{"formula": "monoclinic In3Al2Ga2N2As5", "sg": "#8", "xc": "r²SCAN+D3(BJ)-ATM", "mean atomic volume [Å³/atom]": 20.7}
{"formula": "K2NiF4-type Ca2GeO4", "sg": "I4/mmm", "case": "+0.75% biaxial strain in the (001) plane", "xc": "rigid-ion Morse (force field)", "mean atomic volume [Å³/atom]": 11.8, "observed": "unstrained Ca2GeO4 (Pnma): volume 14.46 Å³/atom (295 K, diffraction)"}